Calculations on sodium at the zirconium position in Zr₆PtPd in Pm3̄ (substitution level 1/24) with OFR2 yield a DOS near E_F (about ±0.4 eV) of 1.132 states/eV per atom.
With GGA-PBEsol, we obtain for the (001) surface plane of GeSi₅ in P2/c (12.3 Å thick hydrogen-passivated film) a distance between the slab's top and bottom atomic planes, not counting H of 10.81 Å and a minimum pair distance r_min (H atoms omitted) of 2.336 Å.
With GGA-PBEsol, we obtain for neutral interstitial zirconium in Zr₃TiWSi₃ in P6̄c2 (32-atom supercell) a DOS near E_F (about ±0.4 eV) of 0.574 states/eV per atom.
Experiment gives undoped BP (zinc blende, F-43m) a band gap of 2.0 eV. With r²SCAN, we obtain for copper at the boron position in zinc-blende BP in F4̄3m (substitution level 1/27) a calculated max. energy gap near E_F of 0.730 eV and a calculated gap between the highest occupied and lowest unoccupied levels of 0.000 eV.
Calculations on a sheet of AgC4N3 in Ima2 (2 layers) with r2SCAN+D4 yield a cleaving energy of 0.29 J/m².
Calculations on Hf₂ZnIn in P4/mmm with DFT-LDA yield a V/N of 18.4 A^3/atom.
With TM, we obtain for the (001) surface of TaVB3 in Cmcm (9.1 Å film) (remark: doubtful: it includes the strain energy of another functional's geometry) a surface energy of 3.66 J/m².
Experimentally, Bi2O3 (P-421c) has a volume of 16.91 Å³/atom (diffraction). With GGA-PBEsol, we obtain for Bi₂O₃ in Pbcn a V/N of 17.2 A^3/atom.